Bi2O2Se in I4/mmm, [001] axis strained uniaxially by +1.5% by DFT-PBEsol -> calculated direct band gap 1.461 eV
AlBAs2 in R3m, +2% biaxial strain in the (0001) plane by PBEsol0 -> calculated direct band gap 1.732 eV
Ba2AgAuSb2 in Pc, +1% uniaxial strain along [100], other dimensions held by HISS -> calculated direct band gap 0.617 eV, E(ε) − E(0) 0.719 meV per atom, uniaxial stress (tension positive) 0.721 GPa
Sn3MgO4 in Amm2, sheared by +1.5% between the [010] and [100] axes by optB88-vdW -> calculated direct band gap 2.157 eV
CH5NO2 in Pc, at 2 GPa by DD-RSH-CAM -> calculated direct band gap 9.479 eV
LiAlSn2O6 in R3 by ωB97X -> calculated direct band gap 9.373 eV
Na4ZnSb2 in R-3m by DFT (r2SCAN) -> calculated direct band gap 1.369 eV
KRb3AuICl2 in Pm by DFT (r2SCAN) -> calculated direct band gap 3.647 eV
YSc2InN4 in Cmmm, +0.5% isotropic strain within the (001) plane by hybrid DFT (HSE06) -> calculated direct band gap 1.859 eV, E(ε) − E(0) 0.716 meV per atom, mean biaxial stress (tension positive) 2.089 GPa
ordered Mg0.5Zn0.5S in P3m1, +3% axial strain along [1-100] at fixed cross-section by DFT (r2SCAN) -> calculated direct band gap 2.850 eV
Ra4S3O in C2/m by DFT (r2SCAN) -> calculated direct band gap 2.483 eV
ordered PbZn2S2.5Se0.5 in R3m by DFT (LDA) -> calculated direct band gap 0.791 eV
cubic diamond (C) by N12 -> calculated direct band gap 5.725 eV [experimental value: smallest direct gap = 7.3 eV (diamond)]
Mg2ZnO3 in P3m1, at 12 GPa by N12-SX -> calculated direct band gap 4.627 eV
pyrite-type SiO2 in Pa-3, at 6 GPa by DFT-PBEsol -> calculated direct band gap 4.662 eV [experimental value: SiO2 (P42/mnm) at ambient pressure: optical gap = 8.75 eV (single crystal, 290 K, optical absorption threshold)]
chalcopyrite CuBS2, +3% isotropic strain within the (110) plane by evGW0@r2SCAN -> calculated direct band gap 2.586 eV [experimental value: CuBS2 (I-42d): optical gap = 3.61 eV (at an unstated temperature, by diffuse reflectance, on a powder)]